Simulation summary

1. BiIn4Ni4Sb3 (P-43m): r2SCAN average DOS within approximately ±0.4 eV of the Fermi level 0.398 states/eV per atom, maximum zone-centre phonon frequency ω_max of the modelled cell 182.9 cm^-1, ΔE_mix vs. F-43m InNiSb and F-43m InNiBi 2.721 meV/atom
2. Ti2SiC (P4/mmm): LDA (VWN) average DOS within approximately ±0.4 eV of the Fermi level 0.273 states/eV per atom
3. 1T-palladium diselenide: rVV10 average DOS within approximately ±0.4 eV of the Fermi level 0.433 states/eV per atom
4. BaCu (P63/mmc): r2SCAN average DOS within approximately ±0.4 eV of the Fermi level 0.757 states/eV per atom
5. LaYZnGa (Imm2): TM average DOS within approximately ±0.4 eV of the Fermi level 0.754 states/eV per atom
6. FeNi10Pt (C2/m), -1.6% [010] uniaxial strain: r2SCAN+rVV10 average DOS within approximately ±0.4 eV of the Fermi level 0.948 states/eV per atom, spin polarisation near the Fermi level -69.71 %, largest atomic spin magnetic moment 3.245 μB
7. Pb5Si2Sn (I-4): vdW-DF-cx average DOS within approximately ±0.4 eV of the Fermi level 0.208 states/eV per atom
8. Lu3ScB8 (P6/mmm): rev-vdW-DF2 average DOS within approximately ±0.4 eV of the Fermi level 0.288 states/eV per atom
9. FeSc5Te6 (P-31m): HSE06 average DOS within approximately ±0.4 eV of the Fermi level 0.422 states/eV per atom, spin polarisation near the Fermi level -5.19 %, largest atomic spin magnetic moment 2.905 μB
10. La3Zn2Sn2 (Immm): TM average DOS within approximately ±0.4 eV of the Fermi level 0.873 states/eV per atom
11. AlGa3SrY (R3m): vdW-DF2 average DOS within approximately ±0.4 eV of the Fermi level 0.559 states/eV per atom, ΔE_mix vs. F-43m SrYAl4 and F-43m SrYGa4 0.741 meV/atom
12. AuF2Na (P21/m): WC average DOS within approximately ±0.4 eV of the Fermi level 0.290 states/eV per atom
13. cobalt monosulfide (CoS) (P4/nmm): LDA average DOS within approximately ±0.4 eV of the Fermi level 0.978 states/eV per atom, largest atomic spin magnetic moment 0.000 μB
14. In3PbSb3Sn2 (R3): r2SCAN average DOS within approximately ±0.4 eV of the Fermi level 0.366 states/eV per atom, maximum zone-centre phonon frequency ω_max of the modelled cell 129.2 cm^-1, ΔE_mix vs. P3m1 InSnSb and P3m1 InPbSb 3.701 meV/atom
15. FeSe3Ta (P21/m): rev-vdW-DF2 (remark: not the ground state) average DOS within approximately ±0.4 eV of the Fermi level 0.630 states/eV per atom, spin polarisation near the Fermi level -29.13 %, largest atomic spin magnetic moment 2.357 μB
16. pyrochlore Lu2O7V2 (Fd-3m), +2.4% [110] uniaxial strain, lateral dimensions fixed: PBEsol average DOS within approximately ±0.4 eV of the Fermi level 0.481 states/eV per atom, spin polarisation near the Fermi level 98.03 %, largest atomic spin magnetic moment 0.894 μB, ΔE vs. the undeformed cell 6.114 meV/atom, longitudinal stress in uniaxial tension (+) or compression (−) 7.239 GPa [observed: unstrained Lu2O7V2 (Fd-3m): ordered moment = 0.95 μB (powder, for V, 5 K, SQUID saturation moment per V)]
17. AgCuGa2Pt4 (Cmmm): r2SCAN average DOS within approximately ±0.4 eV of the Fermi level 0.240 states/eV per atom, maximum zone-centre phonon frequency ω_max of the modelled cell 218.4 cm^-1
18. GeSi9Sn2 (P3m1), +1.2% [0001] uniaxial strain: r2SCAN average DOS within approximately ±0.4 eV of the Fermi level 0.107 states/eV per atom, ΔE vs. the undeformed cell 1.856 meV/atom, longitudinal stress in uniaxial tension (+) or compression (−) 2.140 GPa
19. CrFeV2 (C2): PBEsol average DOS within approximately ±0.4 eV of the Fermi level 0.994 states/eV per atom, maximum zone-centre phonon frequency ω_max of the modelled cell 336.9 cm^-1
20. LaO9Ru3Sr2 (P-3m1): SOGGA average DOS within approximately ±0.4 eV of the Fermi level 0.592 states/eV per atom, spin polarisation near the Fermi level -17.36 %, largest atomic spin magnetic moment 0.959 μB
21. Co2IrV3 (C2/m): LDA average DOS within approximately ±0.4 eV of the Fermi level 1.171 states/eV per atom
22. ordered Ta0.5Nb0.5W5 (P-1): HISS average DOS within approximately ±0.4 eV of the Fermi level 0.252 states/eV per atom
23. InLaMgZn2 (F222): r2SCAN+SOC average DOS within approximately ±0.4 eV of the Fermi level 0.524 states/eV per atom
24. Au3Bi2Sn (Fmmm): LDA average DOS within approximately ±0.4 eV of the Fermi level 0.436 states/eV per atom
25. CrSe6Ti5 (P-31m): r2SCAN (remark: doubtful: it relaxed to a cell whose proportions differ from the given one's by over 8%) average DOS within approximately ±0.4 eV of the Fermi level 0.759 states/eV per atom, spin polarisation near the Fermi level 2.67 %, largest atomic spin magnetic moment 3.834 μB, ΔE_mix vs. P63/mmc TiSe and P63/mmc CrSe -2.554 meV/atom
26. LaInSi2 (P-3m1): HSE06 average DOS within approximately ±0.4 eV of the Fermi level 0.248 states/eV per atom
27. Ga2Hf3Mo (P2/m): BEEF-vdW average DOS within approximately ±0.4 eV of the Fermi level 0.416 states/eV per atom
28. Al2Co3InIr3Sc3 (Imm2): LDA average DOS within approximately ±0.4 eV of the Fermi level 0.367 states/eV per atom
29. Ge7SiSn4 (P3m1), ε_biax = -3% in the (0001) plane, all other strains zero: r2SCAN (remark: doubtful) average DOS within approximately ±0.4 eV of the Fermi level 0.155 states/eV per atom, ΔE vs. the undeformed cell 22.24 meV/atom
30. Al2Mn (P4/mmm): HSE06 average DOS within approximately ±0.4 eV of the Fermi level 0.345 states/eV per atom, spin polarisation near the Fermi level -17.29 %, largest atomic spin magnetic moment 3.587 μB
31. AgCa2 (I4/mcm): PBEsol average DOS within approximately ±0.4 eV of the Fermi level 0.778 states/eV per atom
32. Cu3Ga (Pm-3m): WC average DOS within approximately ±0.4 eV of the Fermi level 0.300 states/eV per atom